DFT (r2SCAN) run on La2Rh7P4 [Pmn21] finished: mean atomic volume = 16.1 Å³/atom
DFT (r2SCAN) run on Ca4AlTi3Si4O19F [No. 2] finished: mean atomic volume = 11.3 Å³/atom
DFT (r2SCAN) run on V2CoIr5 [No. 55] finished: mean atomic volume = 13.4 Å³/atom
r2SCAN+U run on FeB2O4 [P-1] finished: mean atomic volume = 8.1 Å³/atom
DFT (r2SCAN) run on TiW2Si6 [No. 21] finished: mean atomic volume = 13.5 Å³/atom
r2SCAN+U run on RbNpF5 [No. 15] finished: mean atomic volume = 24.5 Å³/atom
DFT (r2SCAN) run on U3Ir3Sb4 [No. 220] finished: mean atomic volume = 22.7 Å³/atom
DFT (r2SCAN) run on Au9ZnIn2 [No. 2] finished: mean atomic volume = 19.0 Å³/atom
DFT (r2SCAN) run on AuRhS2 [No. 13] finished: mean atomic volume = 18.5 Å³/atom
r2SCAN+rVV10 run on Rb4Np3ZrS8 [No. 166] finished: mean atomic volume = 27.2 Å³/atom
DFT (r2SCAN) run on ScSn2 [I41/amd] finished: mean atomic volume = 23.5 Å³/atom
DFT (r2SCAN) run on Cs4U2V2O13 [No. 59] finished: mean atomic volume = 19.8 Å³/atom; vs measured: volume 19.35 Å³/atom (diffraction)
DFT (r2SCAN) run on Y2Zn2GeSi [Pmmn] finished: mean atomic volume = 19.9 Å³/atom
r2SCAN+U run on K3Ca2PuO6 [C2/m] finished: mean atomic volume = 16.0 Å³/atom
DFT (r2SCAN) run on NiAu3 [No. 123] finished: mean atomic volume = 15.7 Å³/atom
r2SCAN+U+rVV10 run on BaCu2MnCl8 [C2/m] finished: mean atomic volume = 25.4 Å³/atom
DFT (r2SCAN) run on PdGa2 [No. 64] finished: mean atomic volume = 16.8 Å³/atom
r2SCAN+rVV10 run on Cs3CePa3Se8 [R-3m] finished: mean atomic volume = 35.1 Å³/atom
DFT (r2SCAN) run on Ca4Ag3Sn [No. 166] finished: mean atomic volume = 25.8 Å³/atom
r2SCAN+rVV10 run on Fr2NaScAt6 [No. 225] finished: mean atomic volume = 45.9 Å³/atom
DFT (r2SCAN) run on Ti3NiPt2GaAl2 [No. 38] finished: mean atomic volume = 15.0 Å³/atom
DFT (r2SCAN) run on KMg2Cl5 [No. 63] finished: mean atomic volume = 23.8 Å³/atom
r2SCAN+rVV10 run on Ce2At3Br3 [No. 174] finished: mean atomic volume = 35.6 Å³/atom
r2SCAN+rVV10 run on NaAcPo2 [No. 166] finished: mean atomic volume = 38.5 Å³/atom